DFT results

According to hybrid DFT (HSE06), In2ZrC (P63/mmc) has a computed E_gap of 0.00 eV.
At the EAM (force field) level, FePd8Cu2 (C2/m) (+2% biaxial strain in the (001) plane) shows an average volume per atom of 14.3 Å³ per atom.
According to DFT (r2SCAN), Sc2InSe (R-3m) (-3% [11-20] uniaxial strain) has a unit-cell edge length a of 3.684 Å, a cell length c of 23.12 Å, a D_calc of 5.302 g/cm^3, an average nearest-neighbor distance of 2.769 Å, a shortest In–X distance (X in the first shell) of 3.032 Å and a distance from In to its farthest first-shell neighbor of 3.038 Å.
According to MS-PBEl, Sn9Si2C (P3m1) has a computed E_gap of 0.00 eV.
In experiments on NpP (Fm-3m), the ordered moment is 1.8 μB (NaCl type, for Np, smaller of two moments in 3+3- structure). According to DFT (r2SCAN), rock-salt NpP has a density of states within about 0.2 eV of the Fermi energy of 1.211 states/eV per atom, a mean Fermi velocity ⟨v_F⟩ of 1.490 10⁵ m/s, a spin polarization near the Fermi level of 80.90 % and a largest local spin magnetic moment μ_spin of 3.408 μ_B.
At the HSE06+D3 level, C14H8S2 (P2_1/c) (under 2 GPa) shows a distance from S to its farthest first-shell neighbor of 1.712 Å and a ΔV/V of -12.26 %.
At the MACE-MPA-0 (machine-learned potential) level, CuAlSTe (Pmm2) shows a total energy with respect to the I212121-ordered phase of -6.969 meV per atom.
At the PET-MAD-S 1.6+D3(BJ) (machine-learned potential) level, C9H8INO2S (P-1) (under 6 GPa) shows a frequency of the lowest Γ-point optical mode (negative values denote imaginary frequencies) of 60.63 cm⁻¹.
At the MACE-MPA-0 (machine-learned potential) level, LiCdInSe3 (Cm) shows a frequency of the lowest Γ-point optical mode (negative values denote imaginary frequencies) of 42.75 cm⁻¹.
At the N12 level, NaHSe (C2/m) shows a computed E_gap of 2.38 eV.
At the DFT (r2SCAN) level, Ag4Ga4SeSTe6 (Pm) (keeping the In4Ga4SeSTe6 lattice) shows a computed E_gap of 0.00 eV.
At the r2SCAN+D3(BJ) level, C4F12O5Sb2 (C2/c) (under 3 GPa) (remark: without LO-TO splitting) shows an ω_max(Γ) of 1664 cm⁻¹.
At the hybrid DFT (HSE06) level, Sr2TeSeV4O16 (C2/m) shows a computed E_gap of 2.43 eV.
In experiments on ZnS (zincblende, F-43m), the band gap is 3.7 eV (300 K). According to HSE12, ZnS (P63/mmc) has a computed E_gap of 3.41 eV.
According to EAM (force field), TiCoPtAl (F-43m) (-1.2% [001] uniaxial strain) has a total energy per atom referenced to zero strain of -0.496 meV per atom and a uniaxial normal stress (compression negative) of 0.868 GPa.
According to r2SCAN+D3(BJ), Ga2TeSe (P-6m2) (P-6m2 ordered phase, 33% dissimilar pairs) has an average volume per atom of 27.3 Å³ per atom.
According to DFT (LDA), C6H4S4 (P-1) (under 0.5 GPa) (remark: doubtful) has an electron effective mass m* of 3.38 m_0.
At the r2SCAN+rVV10 level, V4HfSiN2 (P-6m2) shows a density of states within about 0.2 eV of the Fermi energy of 0.758 states/eV per atom.
According to DFT (PBEsol), FeCoPd4 (P2_1/m) has a density of states within about 0.4 eV of the Fermi energy of 0.986 states/eV per atom, a spin polarization near the Fermi level of -48.82 % and a largest local spin magnetic moment μ_spin of 3.151 μ_B.
According to PET-MAD-S 1.6 (machine-learned potential), In4AlP3SbAs (Cm) (P1 order with 67% unlike pairs) has a heat of formation of -0.36 eV atom⁻¹.
Experiment gives NbSe2 (P-6m2) a volume of 21.56 Å³/atom (diffraction). At the rev-vdW-DF2 level, 1T-NbSe2 (P-3m1) shows an average volume per atom of 21.6 Å³ per atom.
According to HSE12s, Ti2Nb4Ni9 (C2/m) has a density of states within about 0.4 eV of the Fermi energy of 0.691 states/eV per atom.
According to BLYP, KCdCl2Br (P4/mmm) (remark: without LO-TO splitting) has an ω_max(Γ) of 205 cm⁻¹.
According to DFT (r2SCAN), LaPtIn4Ga2 (P4/mmm) has an average volume per atom of 22.9 Å³ per atom.